C5H5N3O4 (P21/c): theory against experiment

Volume. Calculations give 9.03 Å³/atom with r²SCAN+rVV10. Measurements give 9.96 Å³/atom (295 K, diffraction).